Ga3B4Sb7 (space group R3m, no. 160)
functional: optB88-vdW
DOS within ~0.4 eV of E_F: 0.112 states/eV per atom

Rb4GaI5 (space group I4, no. 79)
functional: DFT (r2SCAN)
lattice parameter along the a axis: 11.46 Å
cell parameter along the c axis: 7.344 Å
mass density: 3.603 g/cm^3
mean NN distance: 3.444 Å

CaIrSn (space group P4/nmm, no. 129)
functional: MACE-MPA-0 (machine-learned potential)
ΔE_f: -0.54 eV per atom

AgAlS2 (silver thioaluminate) (space group R-3m, no. 166), +2% (0001) biaxial strain
functional: PET-OMat-S (machine-learned potential)
V/N: 20.8 Å^3/atom
observed: unstrained AgAlS2 (P3m1): volume = 18.14 Å³/atom (diffraction)